{"compound": "Hf26N35", "space_group": "C2/m", "system": "H in an interstitial position", "method": "DFT-r2SCAN", "single-atom hydrogen binding energy in the host [eV]": 1.92, "excess volume of the cell with one added H atom over the pristine cell [Å3]": 1.9, "change in the cell's net magnetic moment due to a single hydrogen interstitial [μB]": 0.00}
{"compound": "Sr5Ti4O15", "space_group": "C2/m", "method": "r2SCAN+U", "average volume per atom [Å^3/atom]": 12.4}
{"compound": "Na2La2CuB3O9", "space_group": "Amm2", "method": "DFT-r2SCAN", "elastic shear modulus [GPa]": 36, "Young's modulus [GPa]": 96}
{"compound": "Sn4Hg5PbLi10Te20", "space_group": "I222", "method": "r2SCAN+rVV10", "E_f [eV atom⁻¹]": -0.54}
{"compound": "Si9O17Te", "space_group": "P21", "method": "DFT-r2SCAN", "average volume per atom [Å^3/atom]": 15.4}
{"compound": "Li2PtO3", "space_group": "C2/m", "method": "DFT-HSE06", "theoretical energy band gap [eV]": 3.81, "experiment": "band gap = 2.3 eV (UV-visible reflectance)"}
{"compound": "ZrInCuSe2S", "space_group": "Cmcm", "method": "r2SCAN+rVV10", "elastic shear modulus [GPa]": 32, "Young's modulus [GPa]": 77}
{"compound": "GaPt6La2", "space_group": "C2/m", "method": "DFT-r2SCAN", "E_f [eV atom⁻¹]": -1.04}
{"compound": "Hf2Si3As", "space_group": "Cmcm", "method": "DFT-r2SCAN", "bulk modulus B [GPa]": 135}
{"compound": "Zr4ThCeN8", "space_group": "Amm2", "method": "DFT-r2SCAN", "average volume per atom [Å^3/atom]": 13.4}
{"compound": "BiPt3Sb2 (010)", "space_group": "Cmcm", "method": "RPBE", "RPBE ΔE_ads(*H) [eV]": 0.04}
{"compound": "Zr3C", "space_group": "P-3m1", "method": "r2SCAN+rVV10", "E_f [eV atom⁻¹]": -0.49}
{"compound": "SnAu4Pd5 (115)", "space_group": "P-4m2", "method": "DFT-r2SCAN", "O adsorption energy (r2SCAN) [eV]": 1.42, "DFT-r2SCAN OOH adsorption energy [eV]": 3.79, "difference in adsorption energy (O minus OOH) at the r2SCAN level [eV]": -2.37}
{"compound": "Ti8Al3N7", "space_group": "R-3m", "method": "DFT-r2SCAN", "average volume per atom [Å^3/atom]": 10.9}
{"compound": "GaHfTe", "space_group": "P4/nmm", "method": "DFT-r2SCAN", "area-weighted mean surface energy from the Wulff construction [J m⁻²]": 0.46, "area fraction of the dominant facet family in the Wulff shape [%]": 62, "Wulff shape flatness": 3.64, "elongation of the Wulff polyhedron": 1, "particle sphericity from the Wulff construction": 0.70, "formation energy of a 5-nanometer particle [eV atom⁻¹]": -0.521}
{"compound": "Cd17K18As18", "space_group": "P-6m2", "system": "NSP calculation", "method": "DFT-r2SCAN", "D_calc [g/cm3]": 4.11, "crystal binding energy relative to isolated atoms [eV atom⁻¹]": 2.12, "D(EF) [per eV per atom]": 0.18}